Computed values

DFT-PBEsol gives monoclinic Pb₄Cd₂Se₃STe₂ [Cm] a volume of 27 Å³ per atom.
DFT-HSE06 predicts that hexagonal LuO (lutetium monoxide) [P6₃/mmc] has a volume of 13 Å³ per atom.
DFT-r2SCAN gives tetragonal BaO (barium monoxide) [P4₂/mnm] a volume of 27 Å³ per atom.
BLYP gives tetragonal Mg₂PbGeP₄ [I4̄] a volume of 26 Å³ per atom.
DFT-PBEsol gives β-silicon nitride (under uniaxial strain of -2.25% in the [112̄0] direction) a volume of 10 Å³ per atom. Experiment gives unstrained Si3N4 (P63/m) a volume of 10.39 Å³/atom (200 K, diffraction).
DFT-PBEsol gives orthorhombic Sb₂Se₅ (antimony(V) selenide) [Fdd2] a volume of 38 Å³ per atom.
GAM predicts that gamma-Nb₄N₃ [I4/mmm] has a volume of 12 Å³ per atom.
DFT-HSE06 gives In3AlP3As [R3m] a volume of 25 Å³ per atom.
HSEsol predicts that orthorhombic YZn₂AlSi [Imm2] has a volume of 17 Å³ per atom.
DFT-r2SCAN predicts that trigonal BaY₃Al₈ [P3m1] has a volume of 21 Å³ per atom.
DFT-PBEsol predicts that rhombohedral CaBiO₃ [R3] (at p = 5 GPa) has a volume of 14 Å³ per atom.
SCAN+rVV10 gives tetragonal AlMo₇ [P4/mmm] a volume of 15 Å³ per atom.